First-principles data

r2SCAN run on K2NaNbO4 [I-4] (remark: doubtful: it includes the strain energy of another functional's geometry) finished: formation energy = -2.41 eV/atom
PET-OMAD-S (machine-learned potential) run on Sc₂As [P4/nmm] finished: formation energy = -1.05 eV/atom
PBEsol run on ordered InP₀.₄As₀.₄Sb₀.₂(010) [Cm], 6.5 Å slab finished: electron affinity = 4.58 eV
LDA run on ordered GaTe₀.₂₅Se₀.₇₅ [Pmn2₁], Br substituting for Te, on 1 of 4 sublattice sites (remark: doubtful) finished: theoretical widest gap near the Fermi level = 0.389 eV
r2SCAN run on Ag3SiTe4 [I-42m], Br substituting for Te, 1 in 16 finished: density of states within about 0.4 eV of the Fermi level = 0.452 states/eV per atom
HISS run on Sn₂GeSe₃(112̄0) [P3m1], 6.2 Å slab (remark: doubtful: it includes the strain energy of another functional's geometry) finished: surface energy = 0.30 J/m2
HSEsol run on CdSnAsSb [I2₁2₁2₁] (remark: doubtful: the cell isn't fully relaxed) finished: theoretical gap between filled and empty levels = 0.130 eV
HSE06 run on MgHN(110) [Ama2], 5.3 Å slab finished: theoretical band gap = 2.87 eV
r2SCAN run on NbAuAl(112̄0) [P6₃/mmc], 6.6 Å slab finished: mean distance to the nearest neighbour = 2.685 Å, distance between the film's outermost nuclei = 4.736 Å, shortest distance between two atoms = 2.578 Å
r²SCAN+rVV10 run on NbVCrCo [I4/mmm] (remark: doubtful) finished: density of states within about 0.4 eV of the Fermi level = 0.679 states/eV per atom, spin polarisation near the Fermi level = 63.45 %, largest spin moment on one atom = 1.381 μB
r2SCAN run on Tl₂PbI₄ [C2/m] finished: mean electron effective mass = 0.39 m_e
TPSS run on chalcopyrite-type ZnSiP₂ finished: theoretical widest gap near the Fermi level = 1.348 eV, theoretical gap between filled and empty levels = 1.348 eV; vs expt.: band gap 2.14 eV (124 K, pseudodirect or indirect, weak, E perpendicular to c, possibly defect-related, absorption)
HSE06 run on Fe₂Pt, thin (001)-oriented layer, approx. thickness 11 Å, Co instead of the outermost Fe finished: theoretical band gap = 0.00 eV
r2SCAN run on LaAgO [P4/nmm] finished: lattice constant a = 4.055 Å, lattice constant c = 7.781 Å, density = 6.820 g/cm³, mean distance to the nearest neighbour = 2.593 Å, shortest distance between two atoms = 2.367 Å
HSE06 run on InGa₅BAs₇ [R3m], Sn substituting for In, on 1 of 4 sublattice sites (remark: doubtful: it includes the strain energy of another functional's geometry) finished: substitution energy = 0.68 eV
N12-SX run on LaTlSSe [R3m] finished: theoretical band gap = 2.66 eV
MN15 run on ordered Rb₀.₅K₁.₅TeBr₄I₂ [Pm] (remark: doubtful: it includes the strain energy of another functional's geometry) finished: energy of mixing from K2TeBr4I2 and Rb2TeBr4I2 in the C2/m structure = 1.323 meV/atom
r2SCAN run on Sr₃Al₂Si₂(010) [Immm], 4.8 Å slab finished: mean distance to the nearest neighbour = 2.745 Å, distance between the film's outermost nuclei = 4.260 Å, shortest distance between two atoms = 2.479 Å
r2SCAN run on Ru₄Ni(001) [Immm], 6.5 Å slab finished: mean distance to the nearest neighbour = 2.477 Å, distance between the film's outermost nuclei = 4.872 Å, shortest distance between two atoms = 2.436 Å
PBEsol run on wurtzite InAs [P6₃mc], Ti substituting for In, on 1 of 18 sublattice sites (remark: doubtful: the moment doesn't fit the electron count, so bands are partly filled on this k-mesh) finished: net spin moment of the cell = 0.750 μB, largest spin moment on one atom = 0.566 μB
HSE06 run on ordered Cd₀.₅Zn₀.₅S₀.₅Se₀.₅ [Pm], neutral interstitial Zn, 32-atom host supercell (remark: doubtful) finished: theoretical widest gap near the Fermi level = 0.575 eV; vs expt.: Cd0.5Zn0.5S0.5Se0.5 (wurtzite, P63mc): band gap 2.43 eV (film, 300 K, optical transmission)
r2SCAN run on ordered GaP₀.₇₅Sb₀.₂₅(100) [I4̄2m], 14.0 Å slab finished: theoretical band gap = 0.27 eV
vdW-DF2 run on V₂CrMn(110) [Fm3̄m], 6.1 Å slab finished: density of states within about 0.2 eV of the Fermi level = 1.375 states/eV per atom
r2SCAN run on Sc₄Ru₃In [P4/mmm], Zr substituting for Sc, on 1 of 16 sublattice sites finished: lattice constant a = 4.589 Å, lattice constant c = 6.731 Å, mean distance from the doped site to its 13 nearest neighbours = 2.991 Å, change in volume per atom = 0.373 %